Relaxed structures from a DFT study of 2H-MoS2 (P63/mmc) with Re on 2% of the Mo sites (3.7×10²⁰ cm⁻³); bulk layered crystal, periodic array of neutral dopants, at the undoped r2SCAN+rVV10 lattice

They can include metastable forms, forms that only their symmetry keeps from distorting, and reference structures, such as a clean host or a free molecule. Many lattices were held, and may come from another functional.

A doped cell (49 Mo, 1 Re and 100 S atoms, net moment 0.1 μB), relaxed in r2SCAN+rVV10 on the undoped crystal's lattice:
150
Lattice="0 0 -12.4361 7.933 -13.7404 0 -7.933 -13.7404 0" pbc="T T T"
S 0 -23.834 -10.875
S -1.586 -21.073 -10.885
S 1.586 -21.073 -10.885
S -3.175 -18.322 -10.884
S 0 -18.322 -10.884
S 3.175 -18.322 -10.884
S -4.763 -15.57 -10.885
S -1.588 -15.572 -10.884
S 1.588 -15.572 -10.884
S 4.763 -15.57 -10.885
S -6.361 -12.816 -10.875
S -3.177 -12.823 -10.885
S 0 -12.822 -10.884
S 3.177 -12.823 -10.885
S 6.361 -12.816 -10.875
S -4.756 -10.074 -10.889
S -1.585 -10.075 -10.886
S 1.585 -10.075 -10.886
S 4.756 -10.074 -10.889
S -3.172 -7.328 -10.886
S 0 -7.328 -10.887
S 3.172 -7.328 -10.886
S -1.586 -4.582 -10.886
S 1.586 -4.582 -10.886
S 0 -1.837 -10.889
Re 0 -25.649 -9.327
Mo -1.593 -22.905 -9.327
Mo 1.593 -22.905 -9.327
Mo -3.173 -20.156 -9.327
Mo 0 -20.155 -9.327
Mo 3.173 -20.156 -9.327
Mo -4.762 -17.403 -9.327
Mo -1.587 -17.405 -9.327
Mo 1.587 -17.405 -9.327
Mo 4.762 -17.403 -9.327
Mo -6.353 -14.66 -9.327
Mo -3.175 -14.655 -9.327
Mo 0 -14.656 -9.327
Mo 3.175 -14.655 -9.327
Mo 6.353 -14.66 -9.327
Mo -4.76 -11.9 -9.327
Mo -1.589 -11.907 -9.327
Mo 1.589 -11.907 -9.327
Mo 4.76 -11.9 -9.327
Mo -3.173 -9.16 -9.327
Mo 0 -9.159 -9.327
Mo 3.173 -9.16 -9.327
Mo -1.585 -6.413 -9.327
Mo 1.585 -6.413 -9.327
Mo 0 -3.665 -9.327
S 0 -23.834 -7.779
S -1.586 -21.073 -7.769
S 1.586 -21.073 -7.769
S -3.175 -18.322 -7.77
S 0 -18.322 -7.77
S 3.175 -18.322 -7.77
S -4.763 -15.57 -7.769
S -1.588 -15.572 -7.77
S 1.588 -15.572 -7.77
S 4.763 -15.57 -7.769
S -6.361 -12.816 -7.779
S -3.177 -12.823 -7.769
S 0 -12.822 -7.77
S 3.177 -12.823 -7.769
S 6.361 -12.816 -7.779
S -4.756 -10.074 -7.765
S -1.585 -10.075 -7.768
S 1.585 -10.075 -7.768
S 4.756 -10.074 -7.765
S -3.172 -7.328 -7.768
S 0 -7.328 -7.767
S 3.172 -7.328 -7.768
S -1.586 -4.582 -7.768
S 1.586 -4.582 -7.768
S 0 -1.837 -7.765
S 0 -25.649 -4.668
S -1.586 -22.901 -4.668
S 1.586 -22.901 -4.668
S -3.173 -20.152 -4.668
S 0 -20.152 -4.668
S 3.173 -20.152 -4.668
S -4.76 -17.404 -4.668
S -1.586 -17.404 -4.668
S 1.586 -17.404 -4.668
S 4.76 -17.404 -4.668
S -6.346 -14.656 -4.668
S -3.173 -14.657 -4.668
S 0 -14.657 -4.668
S 3.173 -14.657 -4.668
S 6.346 -14.656 -4.668
S -4.76 -11.909 -4.668
S -1.587 -11.909 -4.668
S 1.587 -11.909 -4.668
S 4.76 -11.909 -4.668
S -3.173 -9.16 -4.668
S 0 -9.16 -4.668
S 3.173 -9.16 -4.668
S -1.587 -6.412 -4.668
S 1.587 -6.412 -4.668
S 0 -3.664 -4.668
Mo 0 -23.817 -3.109
Mo -1.586 -21.068 -3.109
Mo 1.586 -21.068 -3.109
Mo -3.173 -18.32 -3.109
Mo 0 -18.32 -3.109
Mo 3.173 -18.32 -3.109
Mo -4.759 -15.572 -3.109
Mo -1.586 -15.573 -3.109
Mo 1.586 -15.573 -3.109
Mo 4.759 -15.572 -3.109
Mo -6.347 -12.824 -3.109
Mo -3.173 -12.825 -3.109
Mo 0 -12.825 -3.109
Mo 3.173 -12.825 -3.109
Mo 6.347 -12.824 -3.109
Mo -4.76 -10.077 -3.109
Mo -1.586 -10.076 -3.109
Mo 1.586 -10.076 -3.109
Mo 4.76 -10.077 -3.109
Mo -3.173 -7.328 -3.109
Mo 0 -7.328 -3.109
Mo 3.173 -7.328 -3.109
Mo -1.587 -4.58 -3.109
Mo 1.587 -4.58 -3.109
Mo 0 -1.831 -3.109
S -3.173 -20.152 -1.55
S 3.173 -20.152 -1.55
S -4.76 -17.404 -1.55
S 4.76 -17.404 -1.55
S -1.587 -11.909 -1.55
S 1.587 -11.909 -1.55
S -3.173 -9.16 -1.551
S 3.173 -9.16 -1.551
S 0 -3.664 -1.551
S 0 -25.649 -1.55
S -1.586 -22.901 -1.55
S 1.586 -22.901 -1.55
S 0 -20.152 -1.55
S -1.586 -17.404 -1.55
S 1.586 -17.404 -1.55
S -6.346 -14.656 -1.55
S -3.173 -14.657 -1.55
S 0 -14.657 -1.55
S 3.173 -14.657 -1.55
S 6.346 -14.656 -1.55
S -4.76 -11.909 -1.55
S 4.76 -11.909 -1.55
S 0 -9.16 -1.55
S -1.587 -6.412 -1.55
S 1.587 -6.412 -1.55
